Calculated properties

Formula, Space group, Theory, Mean atomic volume [Å³ per atom], observed
AlAsInP, "Pmm2, No. 25", PBEsol+D3(BJ), 23.3, -
wurtzite MgO, "P6_3mc, No. 186", SCAN, 11.7, "MgO (Fm-3m): volume 9.35 Å³/atom (300 K, diffraction)"